HSE06@PBE predicts that ordered Na0.5Li0.5Cl (space group Amm2) has a calculated band-gap energy of 6.3 eV.
PBEsol predicts that CN2Ta6 (space group C2/m) (+2.4% biaxial strain parallel to (001), zero out-of-plane strain) has a calculated band-gap energy of 0.0 eV.
GLLB-SC gives O8Si3Ti (space group P3) a calculated band-gap energy of 6.8 eV.
MS2 gives B2GaN3 (space group P3m1) a calculated band-gap energy of 2.4 eV.
PBE0@PBE predicts that ordered AlAs0.125P0.375Sb0.5 (space group R3m) has a calculated band-gap energy of 1.7 eV.
HSE06@PBE predicts that LuO4Ta (space group P-4m2) (15 GPa) has a calculated band-gap energy of 4.5 eV.
HSE06@PBE gives O6Pb2SnZr (space group P4/mmm) a calculated band-gap energy of 3.6 eV.
PBE+rVV10L gives AuCuSn2 (space group Pmma) a calculated band-gap energy of 0.0 eV.
LDA predicts that N2NbTi (space group P4/mmm) has a calculated band-gap energy of 0.0 eV.
HSE06 predicts that Pb3Se4Sn (space group P4/mmm) (+2.4% [110] uniaxial strain) has a calculated band-gap energy of 0.4 eV.
PBEsol predicts that ordered Ba0.5Sr0.5Hf0.5Zr0.5O3 (space group R-3m) (+2% [1-100] uniaxial strain) has a calculated band-gap energy of 3.2 eV.
revTPSS predicts that TaNbN2 (space group P-6m2) (+3.6% biaxial strain in the (10-10) plane, other dimensions held) has a calculated band-gap energy of 0.0 eV.
HSE06@PBE predicts that a 2D form of GeS has a calculated band-gap energy of 1.8 eV.
GW (G0W0 from LDA) gives S4SnZr (space group P-3m1) a calculated band-gap energy of 1.6 eV.
PBE+U predicts that AlCu2O4Sc (space group P-3m1) has a calculated band-gap energy of 2.2 eV.
PBE gives CuNiSeTe (space group Pmm2) a calculated band-gap energy of 0.0 eV.
PBE0@PBE predicts that AlGa2P3 (space group Imm2) (at 8 GPa) has a calculated band-gap energy of 2.7 eV.
HSE06@PBE predicts that GaAlO3 (space group R32) (-3.6% biaxial strain in the (10-10) plane, other dimensions held) has a calculated band-gap energy of 6.3 eV. Measurements on GaAlO3 (alloy, R-3c) find a band gap of 6.45 eV (film, XPS energy-loss onset).
PBE+D3 predicts that Mg2O3Zn (space group C2/m) ((001)-plane biaxial strain: -2%) has a calculated band-gap energy of 2.8 eV.
PBE+D3(BJ) gives ordered AlTe0.25Se0.25S0.5 (space group P3m1) ((0001)-plane biaxial strain: +1.5%) a calculated band-gap energy of 0.7 eV.
vdW-DF-C09 predicts that CSiSnZr (space group R3m) has a calculated band-gap energy of 0.0 eV.
PBE+D3(BJ) gives zinc-blende GaAs (space group F-43m) a calculated band-gap energy of 0.4 eV. Experimentally, it has a band gap of 1.5 eV (zincblende).
AM05 predicts that defect chalcopyrite CdIn2Te4 has a calculated band-gap energy of 0.9 eV. When CdIn2Te4 (I-4) is measured, the band gap is 1.15 eV (293 K, indirect, unpolarized, optical absorption).
PBE0 gives Ta2NbBiO10 (space group Amm2) a calculated band-gap energy of 3.3 eV.